Calculated properties

| formula | symmetry | system | expt. | functional | result |
|---|---|---|---|---|---|
| SrPdSi | P2₁3 | - | a = 6.5 Å | r2SCAN meta-GGA | lattice constant a 6.527 Å |
| Na₅HCl₄(112̄0) surface | R3̄m | 7.8 Å film | - | HSEsol | computed band gap 4.13 eV |